Si$_{5}$Sn$_{3}$ [P-43m] by GFN1-xTB (tight binding) -> Hill-averaged shear modulus G$_{H}$ 25.40 GPa, E$_{VRH}$ 68.26 GPa, elastic stiffness constant C$_{11}$ 99.81 GPa, elastic stiffness constant C$_{12}$ 59.06 GPa, elastic stiffness constant C$_{44}$ 29.44 GPa, ν$_{H}$ 0.343
W3MoS4Se4 [P3m1] by DFT-LDA -> computed smallest direct gap 1.030 eV
Ga4PAs2Sb [Pm] by r2SCAN meta-GGA (remark: doubtful: it includes the strain energy of another functional's geometry) -> E$_{f}$ -0.37 eV per atom
CO$_{4}$Si [P2$_{1}$] by RPBE+D3 (remark: doubtful: it includes the strain energy of another functional's geometry) -> E$_{f}$ -1.61 eV per atom
Ga$_{2}$SeTe [R3m], -1% biaxial strain parallel to (0001) by HSE06@PBE (remark: doubtful: the step to a band edge, which was taken from another method's bands, may not hold here) -> computed smallest direct gap 0.906 eV [experiment: GaTe0.5Se0.5 (alloy, monoclinic, C2/m): band gap 1.8 eV (nanostructure, photoluminescence)]
spinel iron thiochromite, under 5 GPa pressure by DFT (PBE) -> net magnetization 0.29 Bohr magnetons per atom [experiment: FeCr2S4 (Fd-3m): net moment 0.269 μB/atom (at 4.2 K, by magnetometry, on a single crystal)]
InAl2P3 [P3m1], +1% uniaxial strain along [1-100] by AM05 -> atomic volume 22.3 Å³ per atom
orthorhombic IrV2NbO8 [Cmmm] by revPBE -> mean density of states in a window of roughly ±0.4 eV centred on E$_{F}$ 0.294 states/eV per atom, degree of spin polarisation around E$_{F}$ 54.54 %, largest single-site spin moment (m$_{max}$) 0.821 μB
AlIn$_{2}$N$_{5}$Sc$_{2}$ [I4mm] by SCAN -> conduction-band effective mass 0.32 m_0
AlAs$_{6}$Ga$_{6}$Sb [Cm], (001) in-plane biaxial strain of +1.6%, no out-of-plane cell relaxation by DFT (PBEsol) (remark: doubtful) -> energy relative to the unstrained structure 5.720 meV per atom
rock salt titanium(III) nitride [Fm-3m], +2% [001] uniaxial strain, lateral dimensions fixed by r2SCAN+D3(BJ)-ATM (remark: without LO-TO splitting) -> top zone-centre optical mode 527 cm^-1
O$_{5}$TiW [Pm], under 2.5 GPa pressure by SCAN -> computed band gap 1.63 eV
LaLuO3 [Pnma] by DFT (PBEsol) -> atomic volume 14.4 Å³ per atom
Ge$_{2}$Ru [Cmce], +1% biaxial strain parallel to (001) by r2SCAN meta-GGA -> mean density of states in a window of roughly ±0.4 eV centred on E$_{F}$ 0.548 states/eV per atom, energy relative to the unstrained structure 1.447 meV per atom, average in-plane stress (tensile positive) 1.425 GPa
Ag$_{2}$ClF [P4/mmm], at the lattice parameters of Na$_{2}$FCl by DFT (PBEsol) (remark: doubtful) -> mean density of states in a window of roughly ±0.2 eV centred on E$_{F}$ 0.027 states/eV per atom
Bi$_{2}$Se [P-3m1] by r2SCAN+D3(BJ) -> mean density of states in a window of roughly ±0.4 eV centred on E$_{F}$ 0.462 states/eV per atom